First-principles data

According to r²SCAN, In$_{2}$BSb$_{2}$As (space group Imm2, #44) has a formation energy of 0.10 eV per atom.
At the PBE level, Os$_{2}$LuSi$_{2}$ (space group I4/mmm, #139) shows a density of states within about 0.2 eV of the Fermi level of 0.581 states/eV per atom.
At the LDA level, B2 PtAl (space group Pm-3m) shows a density of states within about 0.2 eV of the Fermi level of 0.331 states/eV per atom and a mean Fermi velocity of 9.432 10⁵ m/s.
At the PBE level, Co4B3 (space group C2/c) (-1.5% biaxial strain in the (100) plane) shows a magnetic moment of 0.17 μB per atom.
At the PBE level, PdLi (space group P$\bar{6}$m2, #187) (biaxial ε$_{∥}$ = +3%, (10$\bar{1}$0) plane) shows a volume of 14.7 Å³ per atom. In experiments on unstrained PdLi (P-6m2), the volume is 13.76 Å³/atom (diffraction).
At the PBEsol level, TiZrPbSrO$_{6}$ (space group F$\bar{4}$3m, #216) shows a computed smallest direct gap of 2.421 eV.
At the optB88-vdW level, Ga$_{2}$NAs (space group R3m, #160) shows a volume of 17.4 Å³ per atom.
According to PBEsol, tantalum digermanide (TaGe$_{2}$) (space group I4/mmm, #139) (+3% [100] uniaxial strain) has a volume of 16.1 Å³ per atom. Measurements on unstrained TaGe2 (P6222) find a volume of 15.79 Å³/atom (diffraction).
According to PBEsol, BAl$_{2}$N$_{3}$ (space group P3m1, #156) (at 12 GPa) has a volume of 8.6 Å³ per atom.
According to MACE-MPA-0 (machine-learned potential), a sheet of VTe2 (on the lattice of TaTe2) (remark: without LO-TO splitting) has a highest zone-center phonon of 227 cm⁻¹.
According to PET-MAD-S 1.6 (machine-learned potential), Zr$_{3}$Si$_{3}$N$_{8}$ (space group R3, #146) has a shear modulus (Hill average) of 85.51 GPa, a Young's modulus (Hill average) of 219.2 GPa, an elastic constant C11 of 281.2 GPa, an elastic constant C12 of 107.8 GPa, an elastic constant C13 of 90.66 GPa and an elastic constant C33 of 371.2 GPa.
According to PBEsol, In$_{2}$Fe$_{3}$ (space group R$\bar{3}$m, #166) (biaxial ε$_{∥}$ = +1%, (0001) plane) has a magnetic moment of 1.18 μB per atom.